{"compound": "LiF", "space_group": "Fm-3m", "system": "+2% biaxial strain in the (111) plane", "method": "DFT (PBEsol)", "volume [A^3/atom]": 8, "experimental value": "unstrained LiF (Fm-3m): volume = 8.17 Å³/atom (diffraction)"}
{"compound": "zinc-blende BeTe", "method": "HSE06 hybrid DFT", "calculated band-gap energy [eV]": 2.6, "experimental value": "band gap = 2.8 eV"}